First-principles data

DFT (PBEsol) gives trigonal Cd7ZnSe8 [P3m1] a V/N of 27.5 Å³ per atom. DFT-LDA predicts that orthorhombic Ga2AlN3 [Imm2] has a V/N of 10.9 Å³ per atom. DFT (PBE) gives orthorhombic MoZrS4 [Cmmm] a V/N of 21.1 Å³ per atom. SevenNet-0 (machine-learned potential) predicts that tetragonal BaSnNb2O6 [P4/mmm] (-3% biaxial strain in the (001) plane) has a V/N of 13.5 Å³ per atom. Experimentally, PbSnO3 (Fd-3m) has a volume of 15.39 Å³/atom (diffraction). SevenNet-l3i5 (machine-learned potential) predicts that cubic perovskite PbSnO3 has a V/N of 14.0 Å³ per atom. PET-OMAD-S (machine-learned potential) gives rhombohedral Nb2WMo2 [R-3m] (-1% biaxial strain in the (0001) plane) a V/N of 16.1 Å³ per atom. Measurements on LiNbO3 (R3c) find a volume of 10.62 Å³/atom (300 K, diffraction). vdW-DF-C09 gives ferroelectric LiNbO3 a V/N of 10.6 Å³ per atom. EAM (force field) predicts that FeCo2Ni3 [C2/m] (at 5 GPa) has a V/N of 10.8 Å³ per atom. Experiment gives SnO2 (P42/mnm) a volume of 11.91 Å³/atom (diffraction). DFT-LDA gives SnO2 [P63mc] a V/N of 12.4 Å³ per atom. SevenNet-0 (machine-learned potential) predicts that PtNiGeSi [Pmc21] has a V/N of 14.5 Å³ per atom. PET-OMat-S (machine-learned potential) gives tetragonal TlAl2CAs [P4mm] (+3% biaxial strain in the (001) plane) a V/N of 21.7 Å³ per atom. DFT (PBE) predicts that trigonal InGaN2 [P3m1] has a V/N of 14.1 Å³ per atom. DFT (PBE) predicts that monoclinic YScGa4N6 [Cm] (+1.2% biaxial strain in the (001) plane) has a V/N of 13.3 Å³ per atom. PET-MAD-S 1.6 (machine-learned potential) gives tetragonal Sr2TiSnO6 [I4/m] (-0.75% uniaxial strain along [001]) a V/N of 12.6 Å³ per atom. PET-OMat-S (machine-learned potential) gives rhombohedral Pd4GeSi3 [R3] a V/N of 15.0 Å³ per atom. DFT (PBEsol) gives Sn2STe [C2/m] a V/N of 27.3 Å³ per atom. In the lab, Si (Fd-3m) shows a volume of 20.02 Å³/atom (300 K, diffraction). AM05 gives cubic Si [Pm-3m] a V/N of 15.7 Å³ per atom. PET-OMAD-S (machine-learned potential) gives monoclinic Ag2GaAlO4 [P2/m] (at 7.5 GPa) a V/N of 10.9 Å³ per atom. MACE-MPA-0 (machine-learned potential) predicts that SnSiO4 [Cmmm] (-0.75% biaxial strain in the (010) plane) has a V/N of 10.1 Å³ per atom. PET-OMat-S (machine-learned potential) gives In3Ga2AlAs6 [C2] a V/N of 26.6 Å³ per atom. PET-OMAD-S (machine-learned potential) predicts that rhombohedral Ge3Si3N8 [R3] (-0.5% uniaxial strain along [0001]) has a V/N of 10.4 Å³ per atom. r2SCAN meta-GGA gives trigonal W2NbCrN4 [P3m1] a V/N of 9.8 Å³ per atom. r2SCAN meta-GGA predicts that tetragonal Sc2Hf2O5Se2 [I4/mmm] (at 4 GPa) has a V/N of 15.5 Å³ per atom. DFT (PBE) gives tetragonal KScHf2O6 [P4/mmm] a V/N of 13.5 Å³ per atom.